DFT results

Formula	System	Functional	Remark	Result	experimental value
monoclinic hafnia	silver interstitial, energetically preferred configuration in each charge state	HSE	not checked against measurements	lowest principal value of the elastic dipole tensor for q = +1, E_F = E_VBM (positive = expansive) 8.6 eV; median eigenvalue of P_ij for q = +1 and E_F = E_v (positive = lattice expansion) 15.8 eV; elastic dipole tensor, max. principal value (q = +1, E_F at VBM, > 0 for expansion) 19.2 eV	-
methyl-terminated amorphous SiO2 with residual OH (2.8 Si-CH3 and 1.4 OH per nm²), a model of SiOCH	reaction O-H* + SiH3Me → O-SiH2Me* + H2 (SiH3Me = methylsilane), 1.45 nm² supercell, gas pressure 10 Pa	transition-state theory on r²SCAN+rVV10	not checked against measurements; one patch of a glass that a learned potential made; the slab may have a lower form	log₁₀ of the Arrhenius prefactor for desorption of the gaseous reaction product, in s⁻¹, at 250 °C 12.2; log10 k_des (k_des in s⁻¹) for the gaseous product at 250 °C 12.7	-
InGaZnO4 (amorphous, low density, 4.75 g/cm³)	Ga atom (neighbours O at 1.78, 1.88, 1.89 and 1.92 Å; nearest metal Ga at 2.97 Å; 2.87 Å from the defect) at interstitial H (charge +1; as a hydroxyl; nearest metals Ga at 2.3 Å, Ga at 2.6 Å, In at 2.7 Å, Ga at 2.9 Å and Ga at 3.1 Å)	r²SCAN ΔSCF	not checked against measurements; a learned potential made the glass; includes a lasting rearrangement of the glass; without the cell's charged background, about 0.2 eV higher per unit of positive charge	ΔBE(Ga 2p) relative to the Ga mean in the defect-free film 0.26 eV	-
H-terminated Si(100)-(2×1) (one H per dimer atom)	band of the skeletal bend at CH bonded to two C and Hf (mixed with the skeletal bend at Hf bonded to five C, two N and Si; bend of CH bonded to two C and Hf; 2 modes per cell) at the reacting site after the step Si-H* + HfCp(NMe2)3 → Si-Hf(C5H5)(NMe2)2* + HNMe2, 1.2 nm² supercell	r²SCAN+rVV10	the product may have lower forms	relative contribution of the named vibration to the band 55 %	-
Pt (platinum)	-	rev-vdW-DF2	-	average volume per atom 15.5 Å³ per atom	volume = 15.09 Å³/atom (diffraction)
CH3CH2I on Ru(0001) in the presence of preadsorbed EtCp (1.9 ligands/nm²)	1.59 nm² surface supercell	rev-vdW-DF2	-	minimum bond length from adsorbed-species iodine to surface ruthenium 2.71 angstrom; longest carbon-hydrogen bond length in the adsorbate 1.11 angstrom; C–C bond length in the adsorbate 1.50 angstrom; C–I bond length in the adsorbate 2.34 angstrom	-